crystal & symmetry & system & method & remark & result & expt. \\
\hline
LiGaTe$_2$ & - & (11-20) slab, roughly 11 angstroms thick, using the ordered phase's crystallographic axes & vdW-DF-C09 & - & EA 4.43 eV & - \\
ZrS$_2$ & P2$_1$/c & - & rev-vdW-DF2 & doubtful: it includes the strain energy of another functional's geometry & formation energy -1.68 eV/atom & ZrS2 (P-3m1): formation enthalpy -576.9 kJ/mol (at 298 K) \\
L12 Fe3Ni & Pm-3m & (111) surface, 4.0 Å film & EAM (force field) & - & surface energy 1.61 J m-2 & - \\
MgZnO2 & P3m1 & (11-20) surface, 6.6 Å film & PBE+D3(BJ) & - & calculated direct band gap 2.238 eV & MgZnO2 (alloy, P63mc): band gap 4.5 eV (film) \\